Computed values

DFT (PBEsol) predicts that trigonal TaPt4Se7Te3 in P3m1 has a DOS within ~0.4 eV of EF of 0.359 states/eV per atom.

DFT (r2SCAN) gives the (010) surface of LiLa2O3H in Immm (5.6 Å film) a calculated bandgap of 1.98 eV.

DFT (LDA) predicts that a neutral Ga vacancy defect (site 1 of 3) in tetragonal Y2IrNi3Ga4 in P-4m2 (vs. pure elements, 30 atoms/cell) (remark: doubtful: it includes the strain energy of another functional's geometry) has a ΔEf of 2.03 eV.

DFT (r2SCAN) gives orthorhombic Ba2AuAs in Immm a volume of 31.7 A^3/atom.

DFT (PBEsol) predicts that an In substitutional on Mg in cubic MgTi3C in Pm-3m (1-in-8 replacement) has a DOS within ~0.4 eV of EF of 0.633 states/eV per atom.

optB88-vdW predicts that a (010)-oriented orthorhombic Au3In4Sb2 surface in Immm (d_slab = 9.4 Å) (remark: doubtful: it includes the strain energy of another functional's geometry) has a γ_surf of 0.60 J m-2.

DFT (r2SCAN) predicts that the (010) surface of Hf3Pt2PdZnIn2 in Amm2 (19.3 Å film) has an average nearest-neighbor distance of 2.680 Å, a z_max − z_min of the slab's atomic positions of 17.41 Å and a minimum nearest-neighbour distance of 2.556 Å.

Experiment gives ZrSSe (P-3m1) a band gap of 1.46 eV (single crystal, n-type, approximate). HSE06+D3(BJ) predicts that trigonal ZrSSe in P3m1 has a calculated maximum bandgap in the neighbourhood of the Fermi energy of 0.954 eV and a calculated energy gap between occupied and unoccupied states of 0.954 eV.

optB88-vdW gives a (100)-oriented monoclinic MoRu6 surface in C2/m (d_slab = 8.4 Å) (remark: doubtful: it includes the strain energy of another functional's geometry) a γ_surf of 3.14 J m-2.

DFT (r2SCAN) predicts that a neutral Si vacancy defect (site 2 of 2) in tetragonal MgBeSi2As4 in I-4 (vs. pure elements, 64 atoms/cell) has a ΔEf of 3.99 eV.

As measured, bulk TlHgCl3 (Pnma) has a band gap of 2.74 eV (single crystal, 292 K, optical absorption edge). HISS predicts that a (010)-oriented orthorhombic TlHgCl3 surface in Pnma (d_slab = 6.4 Å) has a calculated bandgap of 4.67 eV.

hybrid DFT (HSE06) gives neutral antisite Se on the Te sublattice in orthorhombic Cd8S5SeTe2 in Pmm2 (supercell of 32 atoms) a calculated maximum bandgap in the neighbourhood of the Fermi energy of 1.330 eV and a calculated energy gap between occupied and unoccupied states of 1.330 eV.